Task: estimate the DFT (PBEsol) result for a neutral vacancy on the Ba sublattice (V_Ba) in frankdicksonite (BaF2) (24-atom cell, F-rich).
Answer: defect formation energy 1.91 eV

Q: What does PBE+rVV10L give for monoclinic Hf2S8TiZr [P2/m] (remark: doubtful: it includes the strain energy of another functional's geometry)?
A: The formation energy is -1.55 eV atom⁻¹.

Task: estimate the DFT (PBE) result for the zinc-blende SZn (110) surface [F-43m] (7.6 Å film).
Answer: VBM depth below vacuum 6.03 eV
When it is measured, the ionisation energy is 7.5 eV ((110) face, photoemission).

Task: estimate the DFT (PBE) result for the trigonal Mg3O2Se (11-20) surface [P-3m1] (5.0 Å film).
Answer: VBM depth below vacuum 4.33 eV

Q: What does DFT (PBEsol) give for the orthorhombic AsPRu2 (010) surface [Pmn2_1] (5.6 Å film)?
A: The surface energy is 2.14 J/m^2.

Q: What does DFT-LDA give for the (10-10) surface of Zr2TaC3 [P-3m1] (11.2 Å film)?
A: The calculated bandgap is 0.00 eV.

Q: What does DFT (PBE) give for I incorporated on the S sublattice (I_S) in trigonal HgS [P3_221] (1 in 12)?
A: The ΔE_sub is 0.78 eV.

Q: What does PET-OMAD-S (machine-learned potential) give for tetragonal Ag3Li [I4/mmm]?
A: The volume per atom is 16.0 Å3/atom.